Computed values

Co2FeAl (space group Fm-3m, cubic) by r²SCAN → magnetization M 1.3 μB per atom [lab value: saturation moment per atom 1.24 μB (bulk)]
V2SSe3 (space group P3m1, trigonal) by LDA → magnetization M 0.2 μB per atom
spinel CdCr2S4 (space group Fd-3m), spins alternating (001) planes by vdW-DF-cx → magnetization M 0.0 μB per atom [lab value: CdCr2S4 (Fd-3m): net moment 0.857 μB/atom (at 2 K, by SQUID magnetometry, on a single crystal)]
VCuCl2F (space group C2/m, monoclinic), external pressure of 4.5 GPa by PBEsol (remark: doubtful: it relaxed to a cell whose proportions differ from the given one's by over 8%) → magnetization M 0.0 μB per atom